First-principles data

r2SCAN+rVV10 gives carbon [No. 166] (+2.4% uniaxial strain parallel to [0001]) a volume of 9.1 Å³/atom. Measurements on unstrained C (Fd-3m) find a volume of 5.67 Å³/atom (313 K, diffraction).
DFT (PBEsol) gives Ni₂SnSb [No. 187] (+1.2% isotropic strain within the (0001) plane) a volume of 17.0 Å³/atom.
r2SCAN+SOC predicts that Sc₂ZrZn₃ [No. 123] has a volume of 18.4 Å³/atom.
DFT-LDA predicts that KHBr₂ [No. 140] has a mh* (harmonic average over directions) of 0.866 mₑ.